DFT results

1. 6H-BaTcO₃ (space group P6₃/mmc): r²SCAN volume 13.6 Å³/atom
2. Mo₂Fe₃Si (space group P6₃/mmc): r²SCAN volume 12.7 Å³/atom
3. chalcopyrite MgSiP2 (space group I-42d): r²SCANh volume 20.8 Å³/atom; vs observed: volume = 20.65 Å³/atom (diffraction)
4. Sc₃Pb (space group I4/mmm): r²SCAN volume 23.6 Å³/atom
5. Ti₄MoC₅ (space group C2/m): r²SCAN volume 10.1 Å³/atom
6. VNiSi (space group Pnma): r²SCAN volume 12.2 Å³/atom
7. HfTi3N (space group Pmn21): r²SCAN volume 15.6 Å³/atom
8. BaRh₂Ge₂ (space group I4/mmm): r²SCAN volume 21.4 Å³/atom
9. Rb₂HgSnTe₄ (space group I4̄2m): r²SCAN volume 37.4 Å³/atom; vs observed: volume = 35.31 Å³/atom (100 K, diffraction)
10. ScGeSe₃ (space group Cmc2₁): HSE06+D3 volume 22.6 Å³/atom
11. Li₂AgF₅ (space group C2/m): r²SCAN volume 13.5 Å³/atom
12. LaAuTe2 (space group P3m1), no spin: r²SCAN volume 33.2 Å³/atom
13. Ti₂VIn (space group Fm3̄m): r²SCAN volume 17.5 Å³/atom
14. ilmenite-type sodium niobate (space group R3̄): r²SCAN volume 12.8 Å³/atom; vs observed: volume = 12.83 Å³/atom (diffraction)
15. BaPd₃P₂ (space group C2/m): r²SCANh volume 18.3 Å³/atom
16. Ca₄Se₃Cl₂ (space group R3̄m): r²SCAN+rVV10 volume 26.2 Å³/atom
17. Pd₁₅Cu₄Cd (space group P4/mmm): r²SCAN volume 14.5 Å³/atom
18. Si₃As₄ (space group P4̄3m): r²SCAN+rVV10 volume 21.4 Å³/atom
19. Ti4BeBi2 (space group I4/mcm): r²SCAN volume 19.3 Å³/atom
20. Co₃Ir₇ (space group C2/m): r²SCAN volume 13.4 Å³/atom
21. Te₄O₉ (space group R3̄): r²SCAN volume 14.5 Å³/atom; vs observed: volume = 13.97 Å³/atom (diffraction)
22. Mg2Pt4Si3 (space group Cmce): r²SCAN volume 15.6 Å³/atom
23. Gd₂CdSe₄ (space group Fd3̄m): r²SCAN+rVV10 volume 29.1 Å³/atom
24. Sc2Au (space group Pnma): r²SCAN volume 21.3 Å³/atom
25. Ru3Si (space group P4/mmm): r²SCAN volume 13.0 Å³/atom
26. calcite-type strontium carbonate: r²SCAN volume 14.4 Å³/atom; vs observed: SrCO3 (Pnma): volume = 12.95 Å³/atom (diffraction)
27. Ba₂Ru₃O₁₀ (space group C2/m): r²SCAN volume 14.2 Å³/atom
28. Sb6O13 (space group Imm2): r²SCAN+rVV10 volume 14.3 Å³/atom
29. cubic Laves phase YCo₂ (space group Fd3̄m): r²SCAN volume 15.4 Å³/atom; vs observed: volume = 15.65 Å³/atom (diffraction)
30. RbIn₄ (space group I4/mmm): r²SCAN volume 31.0 Å³/atom
31. Ba2MgSi2O7 (space group P-421m): r²SCAN volume 15.2 Å³/atom
32. Na₂Pb₃S₄ (space group C2/c): r²SCANh volume 33.2 Å³/atom